Q: What does DFT (PBEsol) give for the (110) RuSn₄ surface (No. 68) (8.2-Å-thick slab)?
A: The calculated band gap is 0.00 eV.

Q: What does r²SCAN+rVV10 give for Ru3CoNiAl5 (P4mm)?
A: The density of states within about 0.4 eV of the Fermi level is 0.527 states/eV per atom.

Q: What does hybrid DFT (HSE06) give for the (010) surface of Ti5TaN6 (C2/m) (13.5 Å film)?
A: The density of states within about 0.2 eV of the Fermi level is 0.305 states/eV per atom.

Q: What does hybrid DFT (HSE06) give for a neutral La vacancy (next to 4 Bi and 8 La) in La6AlBi (P4/mmm) (32-atom cell)?
A: The density of states within about 0.4 eV of the Fermi level is 1.024 states/eV per atom.

Task: estimate the DFT (PBEsol) result for a neutral Si-on-Br antisite in a sheet of Ac2SiBr2 (35-atom cell, from the pure elements).
Answer: defect formation energy 3.06 eV

Task: estimate the PBEsol+SOC result for a (10-10) slab of La₆GaSn₂ (ca. 7 Å thick, in the ordered crystal's own setting, outermost La sites occupied by Sc).
Answer: density of states within about 0.2 eV of the Fermi level 1.140 states/eV per atom

Q: What does hybrid DFT (HSE06) give for NiBi₃ (No. 62) (remark: doubtful: it includes the strain energy of another functional's geometry)?
A: The energy of formation is -0.03 eV/atom.
As measured, it has a formation enthalpy of -8.001 kJ/mol (298.15 K, solution calorimetry in liquid Bi).

Q: What does DFT (PBEsol) give for V substituting for W in Nb4W2C5 (C2) (16.7% V)?
A: The density of states within about 0.4 eV of the Fermi level is 0.396 states/eV per atom.

Task: estimate the DFT (r2SCAN) result for the (100) surface of HfAuN (Pmmn) (9.2 Å film).
Answer: surface energy 1.68 J/m2

Task: estimate the hybrid DFT (HSE06) result for the (10-10) surface of Sc3Pt2Ga3 (P-62m) (18.3 Å film).
Answer: density of states within about 0.2 eV of the Fermi level 0.463 states/eV per atom

Q: What does hybrid DFT (HSE06) give for Pt5In2Ga (Pbam)?
A: The energy of formation is -0.66 eV/atom.

Q: What does DFT-LDA give for a neutral F vacancy in NaBiF6 (R-3) (32-atom cell, from the pure elements) (remark: doubtful: it includes the strain energy of another functional's geometry)?
A: The defect formation energy is 2.34 eV.

Task: estimate the DFT (PBEsol) result for Ru3Co2RhAl6 (Cmmm) (remark: doubtful: it relaxed to a cell whose proportions differ from the given one's by over 8%).
Answer: energy of formation -0.70 eV/atom

Q: What does DFT (r2SCAN) give for the point defect Co_W⁰ in WCo₂Ni (No. 119) (relative to the pure elements, supercell of 36 atoms)?
A: The defect formation energy is -0.09 eV.

Task: estimate the DFT (PBEsol) result for the (11-20) TiNb₃CN₃ surface (No. 160) (7.7-Å-thick slab).
Answer: density of states within about 0.2 eV of the Fermi level 0.419 states/eV per atom

Task: estimate the DFT (PBEsol) result for the (11-20) Co₄NiCu₂ surface (No. 160) (3.7-Å-thick slab).
Answer: work function 4.57 eV

Task: estimate the hybrid DFT (HSE06) result for a neutral O vacancy (site 3 of 3) in NaLa2IrO6 (P21/c) (40-atom cell, from the pure elements) (remark: doubtful: it includes the strain energy of another functional's geometry).
Answer: defect formation energy 3.70 eV

Task: estimate the DFT (PBEsol) result for Ti2NbMo5 (I4/mmm).
Answer: density of states within about 0.4 eV of the Fermi level 0.968 states/eV per atom

Q: What does r²SCAN+D3(BJ)-ATM give for the point defect Zn_Li (site 2 of 3) in Li₇TaO₆ (No. 146) (1-in-14 replacement) (remark: doubtful: it includes the strain energy of another functional's geometry)?
A: The substitution energy is 4.13 eV.

Q: What does hybrid DFT (HSE06) give for ScSbO₄ (No. 14)?
A: The volume is 11.8 Å³/atom.

Q: What does PBEsol+U+SOC give for the point defect Gd_In in fluorite-type AuIn₂ (1-in-16 replacement)?
A: The net spin moment of the cell is 7.334 μB, the largest spin moment on one atom is 6.917 μB and the largest orbital moment on one atom, in size is 0.002 μB.

Q: What does r²SCAN+D3(BJ)-ATM give for the point defect Hg_Se⁰ (site 2 of 2) in Hg₃SeTe₂ (No. 156) (36-atom supercell) (remark: doubtful)?
A: The net spin moment of the cell is 0.000 μB.

Task: estimate the DFT (r2SCAN) result for the point defect v_Ge⁰ (site 4 of 4) in Ge₂Si (No. 4) (24-atom supercell, Si-rich conditions).
Answer: defect formation energy 2.94 eV

Task: estimate the rev-vdW-DF2 result for SrAlInGe2O8 (P3) (remark: doubtful: it includes the strain energy of another functional's geometry).
Answer: energy of formation -2.21 eV/atom